DFT results

[DFT-r2SCAN] Ge2 Pt6 Si1 (P-62m), +2% uniaxial strain along [1-100]: density of electronic states g(E) within roughly 0.2 eV on either side of the Fermi level = 0.191 states/eV per atom
[DFT-PBEsol] C2 Hf1 Nb1 (P4/mmm), +3% biaxial strain in the (001) plane: cell parameter a = 3.297 Å, cell parameter along the c axis = 4.469 Å, density = 10.10 g/cm³, average nearest-neighbour interatomic distance = 2.234 Å, shortest bond length from Hf to its first coordination sphere = 2.234 Å, longest Hf–neighbour distance in the first coordination sphere = 2.331 Å
[PBE+D3(BJ)] Hf1 S2 Se2 Ta1 (Pm), -1.5% biaxial strain in the (100) plane: cell parameter a = 5.962 Å, b-axis length = 3.448 Å, cell parameter along the c axis = 5.998 Å, density = 7.831 g/cm³, average nearest-neighbour interatomic distance = 2.517 Å, shortest bond length from Se to its first coordination sphere = 2.587 Å
[SevenNet-0 (machine-learned potential)] Co8 Nb2 Ta1 Ti1 (P3m1): polycrystalline shear modulus in the Voigt-Reuss-Hill approximation = 48.37 GPa, E_Hill = 135.0 GPa, elastic stiffness constant C11 = 297.5 GPa, elastic stiffness constant C12 = 182.8 GPa, elastic stiffness constant C13 = 169.0 GPa, elastic stiffness constant C33 = 297.7 GPa
[DFT-r2SCAN] Hf2 O7 Sb2 (Fd-3m): m_e* = 0.49 m_0
[revPBE] WC-type NbN (P-6m2): density of electronic states g(E) within roughly 0.2 eV on either side of the Fermi level = 0.112 states/eV per atom, E − E_WZ = -375.8 meV atom⁻¹
[DFT-r2SCAN] rutile SnO2, -0.75% biaxial strain in the (110) plane: lowest zone-centre optic mode frequency (negative when imaginary) = 107.9 1/cm
[DFT-PBEsol] ordered Ba0.5Sr0.5TiO3 (Fm-3m): atomic volume = 12 Å³/atom
[DFT-r2SCAN] ordered Hf0.5Ti0.5O2 (R-3m): formation energy from the elements = -3.4 eV/atom [expt.: HfTiO4 (orthorhombic alpha-PbO2 type, disordered, Pbcn): formation enthalpy -2034 kJ/mol (powder, 298 K, oxide-melt solution calorimetry with tabulated oxide enthalpies)]
[r2SCAN+rVV10] F4 Mg1 Mn1 (P4/mmm): theoretical electronic band gap = 3.3 eV
[DFT-PBEsol] C2 Nb1 Si1 (R3m): density of electronic states g(E) within roughly 0.2 eV on either side of the Fermi level = 0.455 states/eV per atom, average electron speed at the Fermi level = 3.433 10⁵ m/s
[DFT-PBE] Ag (Fm-3m): incompressibility = 93 GPa [expt.: bulk modulus 103.6 GPa]
[PBE+D3] La2 S2 Te1 (I4/mmm), at 2 GPa: atomic volume = 28 Å³/atom
[DFT-PBEsol] Br3 Ca2 P1 Sn1 (P4/mmm): formation energy from the elements = -1.4 eV/atom
[DFT-PBEsol] ordered Mg0.5Cd0.5Te (P-4m2), -1.2% uniaxial strain along [001]: elastic strain energy = 0.344 meV atom⁻¹, stress along the uniaxial loading direction (positive for tension) = -0.247 GPa
[DFT-PBE] Ni1 S1 (P4/nmm), at 2 GPa: density of electronic states g(E) within roughly 0.2 eV on either side of the Fermi level = 1.119 states/eV per atom, average electron speed at the Fermi level = 3.231 10⁵ m/s
[DFT-r2SCAN] Ag1 Mn1 Mo2 O8 (P2/c): theoretical lowest unoccupied minus highest occupied band energy on the Brillouin-zone sampling grid (can exceed the band gap, 0 if smaller than 0.1 eV) = 0.38 eV
[PW91] ordered CoGe0.5Si0.5 (Pmn21) (remark: doubtful): formation energy from the elements = -0.3 eV/atom
[DFT-r2SCAN] Fe1 O6 Pb2 Ta1 (P4/mmm) (remark: not the ground state): magnetic moment per atom = 0.5 μ_B/atom
[DFT-PBE] ordered In0.25Ga0.75P0.5Sb0.5 (Pm): formation energy from the elements = -0.2 eV/atom
[HSE06@PBE] hexagonal WO3 (P6/mmm): theoretical electronic band gap = 2.2 eV [expt.: WO3 (P6/mmm): band gap 2.81 eV (nanostructure, UV-vis diffuse reflectance)]
[DFT (LDA)] In1 Ni2 Sb1 (P21), at 3 GPa: atomic volume = 15 Å³/atom
[DFT-PBEsol] Pb2 Se3 Sn1 (Cmmm): formation energy from the elements = -0.5 eV/atom
[DFT-PBE] WCTe (Cmc21) (remark: doubtful: it includes the strain energy of another functional's geometry): formation energy from the elements = 0.6 eV/atom